First-principles data

compound & space group & case & experimental value & functional & result \\
\hline
zinc-blende SiC & - & (110) in-plane biaxial strain of +3%, no out-of-plane cell relaxation & unstrained SiC (cubic, F-43m): smallest direct gap 6.0 eV (300 K) & GW (G₀W₀@PBE) & calculated lowest direct bandgap 5.165 eV \\
tetragonal SnCdO$_2$ & P4mm & - & - & rev-vdW-DF2 & hole effective mass m$_h$* harmonically averaged over directions 0.726 m_e \\
cubic Bi$_2$O$_3$ & Fd$\bar{3}$m & - & Bi2O3 (P-421c): volume 16.88 Å³/atom (diffraction) & PET-OMAD-S+D3(BJ) (machine-learned potential) & atomic volume 16.5 A^3/atom \\
tetragonal ordered Cd$_{0.5}$Hg$_{0.5}$S & P$\bar{4}$m2 & - & - & PBEsol & incompressibility 61 GPa \\